GaAlO3 [R3c]; HSE06@PBE; calculated band gap 5.3 eV; vs experiment: GaAlO3 (alloy, R-3c): band gap = 6.45 eV (film, XPS energy-loss onset)